Simulation summary

SCAN run on PdH (Fm-3m) finished: bulk elastic modulus = 195 GPa; vs experiment: bulk modulus = 130 GPa (298 K, DAC XRD compression)
RPBE run on 1T-NiTe2 finished: magnetic moment = 0.00 μ_B/atom
r²SCAN+D4 run on cubic SiB6 finished: E_f = 0.50 eV per atom; vs experiment: SiB6 (phase not stated): formation enthalpy = -117 kJ/mol
B3LYP run on scheelite WSrO4 finished: highest Γ phonon frequency (with NAC) = 933 1/cm
B3LYP run on Cs2W3O9(TeO3) (P63) finished: G_iso = 22.3 GPa, orientation-averaged Young's modulus = 57.7 GPa, Poisson's ratio of a randomly oriented polycrystal = 0.296, C11 = 134 GPa, C12 = 60.0 GPa, C13 = 22.8 GPa
HSE06 run on rhombohedral YCsTe3O8 (R-3, No. 148), on the r2SCAN structure finished: computed direct band gap = 4.73 eV
r²SCAN+rVV10 run on fluorite CdF2 (Fm-3m) finished: highest Γ phonon frequency (with NAC) = 394 1/cm, zone-centre longitudinal optic mode frequency = 394 1/cm; vs experiment: zone-centre LO phonon = 384 cm⁻¹ (fluorite, single crystal, 295 K)
rev-vdW-DF2 run on rock-salt YbS finished: E_f = -2.25 eV per atom; vs experiment: formation enthalpy = -97.9 kcal/mol (298 K)
vdW-DF2 run on B2 GaRu finished: E_f = -0.07 eV per atom; vs experiment: formation enthalpy = -70.8 kJ/mol (powder, high-temperature direct synthesis calorimetry)
PBE0 run on orthorhombic perovskite GaLaO3 finished: computed bandgap energy = 6.19 eV; vs experiment: band gap = 4.4 eV
r²SCAN+rVV10, corrected for spin-orbit coupling run on tetragonal YNaTe4O10 (P4_2/nbc, No. 133) finished: computed bandgap energy = 3.69 eV
r²SCAN0 run on CdSb (Pbca) finished: G_iso = 25.4 GPa, orientation-averaged Young's modulus = 65.2 GPa, Poisson's ratio of a randomly oriented polycrystal = 0.283, C11 = 79.2 GPa, C12 = 36.4 GPa, C13 = 30.2 GPa
AM05 run on orthorhombic CrCl2 (Pnnm, No. 58) finished: a = 6.399 Å, length of lattice vector b = 6.830 Å, cell length c = 3.352 Å; vs experiment: a = 6.621, b = 5.957, c = 3.48 Å (diffraction, on the paper's own axes)
LDA run on orthorhombic OsB2 finished: volume = 8.9 Å^3/atom; vs experiment: volume = 9.18 Å³/atom (diffraction)
LAK run on orthorhombic VAgCs2S4 (Fddd, No. 70) finished: computed bandgap energy = 1.68 eV
optB88-vdW run on alpha-PtZr finished: volume = 19.3 Å^3/atom; vs experiment: PtZr (Pm-3m): volume = 18.13 Å³/atom (diffraction)